DFT results

PBEsol predicts that Cd2Zn2Se3Te in C2, No. 5 (-0.5% isotropic strain within the (001) plane) has a V/N of 26.4 A^3/atom. PBEsol gives SrAg2SnSe4 in I-42m, No. 121 a V/N of 26.0 A^3/atom. PBE+U gives Na4Mn3ZnF12 in Im-3m, No. 229 a V/N of 14.4 A^3/atom. SevenNet-0+D3(BJ) (machine-learned potential) predicts that Be2CuScTe4 in Fmm2, No. 42 has a V/N of 25.6 A^3/atom. PBEsol gives RbCrSe2O8 in P-3 (spins parallel) a V/N of 15.2 A^3/atom. r2SCAN+D3(BJ) predicts that Ga2AlN2Sb in P6_3mc, No. 186 has a V/N of 16.1 A^3/atom. PBEsol gives Ca3Ga4Si2 in C2/m, No. 12 ([100] axis strained uniaxially by +2%) a V/N of 21.6 A^3/atom. Measurements on unstrained SiO2 (P3121) find a volume of 12.56 Å³/atom (diffraction). non-SCC DFTB (tight binding) predicts that SiO2 in I41/amd (-0.5% uniaxial strain along [100]) has a V/N of 19.0 A^3/atom. SCAN+rVV10 predicts that Hf4ZrBN4 in I4/m, No. 87 has a V/N of 11.9 A^3/atom. r2SCAN gives FeNi9Zn2 in P4/mmm (at 7.5 GPa) a V/N of 10.6 A^3/atom. r2SCAN gives MoCo3Si4 in R3, No. 146 a V/N of 11.8 A^3/atom. Experiment gives SnO (P4/nmm) a volume of 17.46 Å³/atom (diffraction). rev-vdW-DF2 predicts that SnO in Pnma, No. 62 has a V/N of 19.2 A^3/atom.